r²SCAN run on magnesium cobaltite (MgCo2O4) in #62 finished: bulk modulus = 236 GPa
r²SCAN run on KInBiSb2P in #62 finished: cell volume per atom = 32.9 Å3/atom
r²SCAN run on LiC in #63 finished: crystallographic density D_x = 1.90 g/cm³, formation energy with respect to competing phases = 158 meV/atom, cohesive energy E_c = 4.53 eV per atom, total DOS at the Fermi energy = 0.17 per eV per atom; vs measured: LiC (orthorhombic, Immm): density 1.31 g/cm³ (X-ray)
r²SCAN run on LiCaAsO4 (10-11) in #159, alternative termination (remark: may be polar) finished: surface formation energy = 0.87 J m⁻²
r²SCAN run on 3R-TaS2 in R3m finished: optical transmission window width above the lowest-energy plasmon = 0.79 eV, hyperbolic bandwidth = 0.75 eV, chroma C* = 8, lightness in CIE L*a*b* colour space = 55, a* value = 3, b* color value (+ yellow, − blue) = -8
Boltzmann equation in r2SCAN+rVV10 run on NaBeP in #187, temperature: 300 finished: mean κ_lat at T = 300 K obtained by solving the phonon Boltzmann equation with r2SCAN force constants = 14.61 W m-1 K-1, lowest directional κ_L at 300 K (r2SCAN+vdW) = 6.22 W m-1 K-1, ratio of the largest to the smallest principal lattice thermal conductivity at 300 K in r2SCAN with van der Waals interactions = 3, mean relative phonon linewidth at 300 K (dispersion-corrected r2SCAN) = 1.0 %, relative coherence contribution to the lattice thermal conductivity at 300 K (BTE, r2SCAN) = 0.00 %
r²SCAN run on MoTc4Si3 (1 1 2) in #12 finished: vacuum work function = 4.62 eV
r²SCAN run on vanadium monoxide (VO) in #148 finished: cell volume per atom = 10.3 Å3/atom; vs measured: VO (Fm-3m): volume 8.74 Å³/atom (diffraction)
r²SCAN run on Ti15MoN17Br15 in #99 finished: crystallographic density D_x = 3.60 g/cm³, formation energy with respect to competing phases = 72 meV/atom, cohesive energy E_c = 5.16 eV per atom
r2SCANh run on ordered Hg0.5Zn0.5S in #122 finished: cell volume per atom = 22.4 Å3/atom
r2SCAN+D4 run on CAsOF7 in #8 finished: cell volume per atom = 13.2 Å3/atom
r2SCAN+rVV10 run on AuIn3Te5 in #1 finished: κ_lat along the a axis at 300 K from the phonon Boltzmann equation in r2SCAN = 0.38 W m-1 K-1, κ_L along b at 300 K (r2SCAN, phonon BTE) = 0.50 W m-1 K-1, c-axis phonon thermal conductivity κ_ph at T = 300 K (Boltzmann transport equation, r²SCAN meta-GGA) = 0.41 W m-1 K-1, Λ_50 at 300 K (phonon BTE, r2SCAN) = 33.8 nm, isotropic average of the lattice thermal conductivity tensor at 300 K without isotopic disorder (phonon Boltzmann equation, r2SCAN meta-GGA) = 0.45 W m-1 K-1, proportion of heat-carrying phonon scattering due to four-phonon interactions in an r2SCAN BTE calculation at 300 K = 35.1 %
r2SCAN+rVV10 run on Na3SnBi2 in #63 finished: net magnetic moment μ = 0.00 μB per atom
r²SCAN run on PdPtSi in #189 finished: G = 55 GPa, elastic modulus = 152 GPa
r²SCAN run on CrB-type VB in Cmcm finished: crystallographic density D_x = 5.72 g/cm³, formation energy with respect to competing phases = -56 meV/atom, cohesive energy E_c = 6.35 eV per atom, total DOS at the Fermi energy = 0.28 per eV per atom; vs measured: density 5.44 g/cm³ (CrB type, pycnometry)
r²SCAN run on Zr2Fe in #140 finished: G = 18 GPa, elastic modulus = 52 GPa